Computed values

Crystal & Symmetry & System & Functional & Computed energy gap [eV] & experiment \\
\hline
antifluorite Li2Te & Fm-3m & - & HSE06@PBE & 3.13 & - \\
Ti2VCN2 & C2/m & -1.5% biaxial strain in the (100) plane, other dimensions held & LAK & 0.00 & - \\
Ir2ZnB2 & I4/mmm & -3.6% biaxial strain in the (001) plane & SCAN & 0.00 & - \\
HfSi5N8 & R-3m & on the lattice of GeSi5N8 & HSE06@PBE & 3.20 & - \\
SnSi4Ge5 & Cm & +0.75% uniaxial strain parallel to [010] & GGA-PBEsol & 0.25 & - \\
wurtzite cadmium(II) sulfide & - & (0001) in-plane biaxial strain of +3% & r²SCAN & 1.28 & unstrained CdS (P63mc): band gap 2.45 eV (298 K) \\
zirconium monotelluride (ZrTe) & F-43m & - & revTPSS & 0.00 & - \\
AlGaAs2 & Pmn21 & - & LDA & 0.92 & - \\
RhAgSi2 & Pmn2_1 & pressure: 6 GPa & GGA-PBE & 0.00 & - \\
4H-SiC & P63mc & +1.6% biaxial strain in the (11-20) plane & HSE & 2.98 & unstrained SiC (4H, P63mc): band gap 3.26 eV (below 5 K) \\
Pb3Hg3S2Se4 & P4mm & - & LDA & 0.00 & - \\
α-stannous oxide & P4/nmm & - & r²SCAN & 0.52 & band gap 0.7 eV \\
Y2CdSe4 & Fd-3m & pressure: 0.5 GPa & LDA & 0.38 & - \\
SnSi5C6 & P3m1 & - & LDA & 0.33 & - \\
Mo2Se2TeS & - & sheet, ε_biax = +3% in plane & GGA-PBE & 0.00 & - \\
SnSi4C5 & P3m1 & at 3 GPa & HSE06@PBE & 1.46 & - \\